First-principles data

We ran r2SCAN on Fe7 Mn6 (space group I4/mmm) and found that its energy of formation is 0.03 eV per atom.

When tetragonal barium molybdate(VI) is calculated with AFQMC on cohesion (against r2SCAN), the correction by AFQMC to the cohesive energy is -0.02 eV per atom.

When paramontroseite vanadium(IV) oxide is calculated with HSE06, the net moment is 0.33 μB per atom.

When Ba3 I2 S4 (space group C2/c) is calculated with r2SCAN+rVV10, the volume is 32.9 Å³ per atom.

When Ag2 Ge1 Hg1 S1 Se3 (space group Cm) is calculated with r2SCAN+rVV10, the energy of formation is -0.23 eV per atom.

In experiments on As4S4 (P21/c), the band gap is 2.5 eV (realgar). We ran DD-r2SCANH with spin-orbit coupling on realgar (arsenic(II) sulfide) and found that its calculated band gap is 2.88 eV.

In experiments on MgTe (F-43m), the band gap is 3.4 eV (zincblende, direct, low temperature). We ran HSE06, with r2SCAN's spin-orbit correction on zinc-blende magnesium telluride and found that its calculated band gap in the cell is 3.07 eV.

When Ga4 Ti5 (P63/mcm) is measured, the volume is 16.21 Å³/atom (diffraction). We ran r2SCAN on Ga4 Ti5 (space group P6_3/mcm) and found that its volume is 16.0 Å³ per atom.

When the (201) surface plane of S2 Sc4 Si1 (space group Cmmm) is calculated with r2SCAN, the work function is 3.33 eV.

We ran r2SCAN on the (11-20) surface plane of Ir3 Sc4 (space group R-3) and found that its surface energy is 1.42 J/m².

We ran r2SCAN on Ba4 O11 Ta4 (space group P4/mmm) and found that its volume is 14.4 Å³ per atom.

When As3 Ga4 N1 (space group P-43m) is calculated with r2SCAN, the volume is 19.4 Å³ per atom.

We ran r2SCAN+rVV10 on Cs2 Se4 Te1 (space group C2/m) and found that its energy of formation is -0.78 eV per atom.

When the (0001) surface plane of K1 O4 Sc1 Si1 (space group P31c) is calculated with r2SCAN (remark: may be polar), the surface energy is 1.21 J/m².

We ran r2SCAN on the (10-12) surface plane of Hf1 N3 Sc2 (space group P-3m1) and found that its work function is 2.02 eV.

We ran r2SCAN+rVV10 on the (110) surface plane of B1 P1 Si2 (space group I-42d) and found that its surface energy is 2.07 J/m².

We ran r2SCAN on the (210) surface plane of sodium hexafluoroarsenate(V) (space group Fm-3m) and found that its surface energy is 0.18 J/m².

We ran PBEsol+DMFT at 600 K with a fixed double counting on Ti2Ni-type Hf2Rh and found that its magnetic ions' share of the states at the poorer edge of the gap by DMFT, taken as 0 if there is no gap or a wide band sets it is 0.00 %.

When the (110) surface plane of Rh1 Zr5 (space group Cmcm) is calculated with r2SCAN, the work function is 3.63 eV.

We ran r2SCAN on the (110) surface plane of Al4 Fe1 Rh3 (space group Im-3m) and found that its surface energy is 2.06 J/m².

When Ba2 Be1 N2 (space group I4/mmm) is calculated with r2SCAN, the energy of formation is -0.86 eV per atom.

When the (310) surface plane of Si2 Ti3 (space group P4/mbm) is calculated with r2SCAN, the work function is 4.06 eV.

When S4 Sn3 (space group C2/m) is calculated with r2SCAN+rVV10, the net moment is 0.00 μB per atom.

When Au3 K2 Rb1 Sb2 (space group R-3m) is calculated with r2SCAN+rVV10, the energy of formation is -0.52 eV per atom.